Simulation summary

Within r2SCAN, Ag3CuNi2Sn2 [Pm, no. 6] (-1% uniaxial strain along [001]) (remark: doubtful: the average over energy may be far from the value at the Fermi level itself, and can even change the other way) is found to have a near-Fermi-level density of states (DOS, window half-width ≈ 0.2 eV) of 0.409 states/eV per atom. ScV2N2Br [P-6m2] (+4.5% uniaxial strain along [1-100]) was studied in optB88-vdW, where its near-Fermi-level density of states (DOS, window half-width ≈ 0.2 eV) equals 0.867 states/eV per atom, its energy difference ΔE with respect to the unstrained lattice equals 18.10 meV atom⁻¹ and its uniaxial stress (tension positive) equals 9.347 GPa. Within PBE, PbBeS2 [R-3m] is found to have a near-Fermi-level density of states (DOS, window half-width ≈ 0.2 eV) of 0.074 states/eV per atom. Ba2RuTaO6 [Fm-3m, no. 225] was studied in LDA, where its near-Fermi-level density of states (DOS, window half-width ≈ 0.2 eV) equals 0.404 states/eV per atom, its spin polarisation in the vicinity of the Fermi level equals -49.36 % and its highest spin moment of any atom equals 0.613 μ_B. Within PBEsol, L12 Pt3Ga (+4.5% uniaxial strain along [001]) is found to have a near-Fermi-level density of states (DOS, window half-width ≈ 0.2 eV) of 0.714 states/eV per atom and a mean magnitude of the group velocity on the Fermi surface of 3.311 10⁵ m/s. Ni4N (tetranickel nitride) [P-43m, no. 215] (-1% biaxial strain in the (001) plane) was studied in PBEsol, where its near-Fermi-level density of states (DOS, window half-width ≈ 0.2 eV) equals 0.889 states/eV per atom, its energy difference ΔE with respect to the unstrained lattice equals 0.244 meV atom⁻¹ and its average of the two in-plane principal stresses (tension taken as positive) equals -0.338 GPa. TiTaRu2 [P4/mmm, no. 123] (+2% uniaxial strain along [001]) was studied in PBE, where its near-Fermi-level density of states (DOS, window half-width ≈ 0.2 eV) equals 0.827 states/eV per atom, its mean magnitude of the group velocity on the Fermi surface equals 3.285 10⁵ m/s, its energy difference ΔE with respect to the unstrained lattice equals 2.054 meV atom⁻¹ and its uniaxial stress (tension positive) equals 2.742 GPa. MgLi2Sn [Fm-3m] was studied in LDA, where its near-Fermi-level density of states (DOS, window half-width ≈ 0.2 eV) equals 0.215 states/eV per atom and its mean magnitude of the group velocity on the Fermi surface equals 8.219 10⁵ m/s. Within PBEsol, LiHg3 [P63/mmc, no. 194] (+2.4% biaxial strain in the (0001) plane) is found to have a near-Fermi-level density of states (DOS, window half-width ≈ 0.2 eV) of 0.296 states/eV per atom and an average of the two in-plane principal stresses (tension taken as positive) of 0.949 GPa. Measurements on Fe3Si (Fm-3m) find an ordered moment of 1.2 μB (for Fe). Within RPBE, Fe3Si [Fm-3m] is found to have a near-Fermi-level density of states (DOS, window half-width ≈ 0.2 eV) of 0.677 states/eV per atom, a mean magnitude of the group velocity on the Fermi surface of 2.899 10⁵ m/s, a spin polarisation in the vicinity of the Fermi level of -16.04 % and a highest spin moment of any atom of 2.555 μ_B. In experiments on Ni (Fm-3m) at ambient pressure, the ordered moment is 0.62 μB (for Ni, neutron scattering). Within AM05, Ni (nickel) [I4/mmm, no. 139] (at 8 GPa) is found to have a near-Fermi-level density of states (DOS, window half-width ≈ 0.2 eV) of 1.434 states/eV per atom, a mean magnitude of the group velocity on the Fermi surface of 3.132 10⁵ m/s, a spin polarisation in the vicinity of the Fermi level of -64.30 % and a highest spin moment of any atom of 0.581 μ_B. FeCo2Sn3 [Cmmm, no. 65] was studied in PBE, where its near-Fermi-level density of states (DOS, window half-width ≈ 0.2 eV) equals 0.848 states/eV per atom, its spin polarisation in the vicinity of the Fermi level equals -23.16 % and its highest spin moment of any atom equals 2.379 μ_B.